Simulation summary

Within PBEsol, InGa₅N₆ in #156 (remark: without LO-TO splitting) is found to have a top zone-centre optical mode of 717 cm⁻¹.

Within rSCAN, Mg4SnSiO8 in F-43m is found to have a calculated minimum direct energy gap of 4.003 eV.

Within PBEsol, RbLiCdSe₂ in #119 (constrained to the RbLiCdS₂ lattice) is found to have a lowest zone-center optical phonon frequency (negative if imaginary) of 72.93 cm⁻¹.

Within HSE06, ZrIrPtAu in #47 is found to have a lowest zone-center optical phonon frequency (negative if imaginary) of 106.8 cm⁻¹.

Within MACE-MPA-0 (machine-learned potential), Ag₂SeI₄ in #87 is found to have a bulk modulus B_0 of 5 GPa.

Li₃InAl₂Te₆ in #82 was studied in PBEsol, where its heat of formation equals -0.64 eV per atom.

Within rVV10, 1T-manganese diselenide (biaxially strained by +2.25% in the (0001) plane, cell otherwise fixed) (remark: without LO-TO splitting) is found to have a top zone-centre optical mode of 257 cm⁻¹.

Ir₄Cu₃ in #146 was studied in PBEsol, where its lowest zone-center optical phonon frequency (negative if imaginary) equals 101.7 cm⁻¹.

Within r2SCAN, RbTlBa₂Cl₆ in #146 is found to have a heat of formation of -2.39 eV per atom.

BeInAlSe₂S₂ in #5 was studied in HSE06, where its hole effective mass m_h* harmonically averaged over directions equals 0.588 m₀ and its excess enthalpy over a mechanical mixture of I4̄ BeInAlSe₄ and I4̄ BeInAlS₄ equals 4.757 meV per atom.

FeSi in Pm-3m (-2% biaxial strain in the (110) plane) was studied in CHGNet 0.3.0 (machine-learned potential), where its mean atomic volume equals 10.4 Å³ per atom.

Within PBEsol, Sr₃Cr₂O₆ in #139 (remark: without LO-TO splitting) is found to have a top zone-centre optical mode of 654 cm⁻¹.

Within M08-SO, Na₃ScP₂O₈ in #12 is found to have a calculated VBM–CBM gap of 9.47 eV.

Within MACE-MPA-0 (machine-learned potential), PbCd₃S₄ in #8 is found to have a lowest zone-center optical phonon frequency (negative if imaginary) of 26.16 cm⁻¹.

SrMgCu₂Zn₂ in #164 was studied in r2SCAN, where its lowest zone-center optical phonon frequency (negative if imaginary) equals 83.29 cm⁻¹.

Within AM05, Cd₆ZnS₇ in #160 is found to have a calculated minimum direct energy gap of 1.124 eV.

PtS (platinous sulfide) in #131 (-1.5% [100] uniaxial strain, lateral dimensions fixed) was studied in WC, where its strain energy equals 3.017 meV per atom and its longitudinal stress in uniaxial tension (+) or compression (−) equals -3.214 GPa.

Within r2SCAN, Zr₂Nb in #63 is found to have a calculated VBM–CBM gap of 0.00 eV.

Within r2SCAN, CsNa₂RhCl₆ in #148 (under 6 GPa pressure) is found to have a lowest zone-center optical phonon frequency (negative if imaginary) of 58.50 cm⁻¹, a mean clamped-ion dielectric constant of 3.259, a zero-frequency electronic refractive index (directional average) of 1.805 and a birefringence Δn (n_e − n_o) of -0.064.

Mg₃S₂Se in #71 was studied in PBEsol+D3(BJ), where its ε(0) equals 14.3.

Cu₃AsS₄ in #31 (biaxially strained by +1% in the (100) plane, cell otherwise fixed) was studied in HSE06 (remark: doubtful: the result may owe much to the strain of another method's geometry), where its calculated minimum direct energy gap equals 0.915 eV. Experiment gives unstrained Cu3AsS4 (Pmn21) a smallest direct gap of 1.44 eV (optical and photocurrent spectra).

Within PBEsol, InGa₂AlO₆ in #148 (under 5 GPa pressure) (remark: without LO-TO splitting) is found to have a top zone-centre optical mode of 702 cm⁻¹.

Within r2SCAN, SnGe in #187 (-0.75% axial strain in the [0001] direction) is found to have a DOS within ~0.2 eV of E_F of 0.029 states/eV per atom, a strain energy of 0.624 meV per atom and a longitudinal stress in uniaxial tension (+) or compression (−) of -0.911 GPa.

Within PET-OMat-S (machine-learned potential), Ca₂AuGa₃ in #8 is found to have a G_VRH of 29.58 GPa, a VRH Young's modulus of 75.17 GPa, a Poisson's ratio (Voigt–Reuss–Hill average) of 0.271, a speed of sound (longitudinal, polycrystalline) of 3.906 km s⁻¹, an isotropic aggregate V_S of 2.190 km s⁻¹ and an elastic Debye temperature θ_D of 259.7 K.